TiO2 (P42/nmc)
functional: r2SCAN+rVV10
magnetic moment per atom: 0.0 μB/atom

Hg in Al2Ga34N36
functional: HSE06 level and multiphonon plus radiative capture, with detailed balance
DLTS peak temperature T$_m$: 605 K

BaHo$_2$PdO$_5$ (P4/mbm)
functional: HSE06
remark: 4f levels left out
calculated E$_g$: 3.9 eV

ZnO (F-43m)
functional: r2SCAN+rVV10
formation energy: -1.7 eV atom⁻¹
measured: ZnO (P63mc): formation enthalpy = -348.11 kJ/mol (298 K)

GaAsO4 (P-421m)
functional: r2SCAN+rVV10
volume per atom: 9 Å^3/atom
measured: GaAsO4 (P3121): volume = 13.63 Å³/atom (293 K, diffraction)

AcAgTe$_2$ (P$\bar{4}$2$_1$m)
functional: HSE06
calculated smallest direct gap: 1.82 eV

Al2O3: α-Al2O3 with 2 C, 1 O and 1 Si added, and 3 Al removed, in charge state +1, structure 09baca
functional: our DFT code (PBEsol)
total energy change from the initial state: 0.35 eV

Ni Σ5(310) with Zr
functional: VASP (PBEsol)
grain boundary energy (GBE): -0.247 J/m2
ΔE$_{seg}$: -1.99 eV per solute
embrittlement potency: -0.900 eV per solute
ΔE$_{seg}$ of the most weakly bound solute: -1.99 eV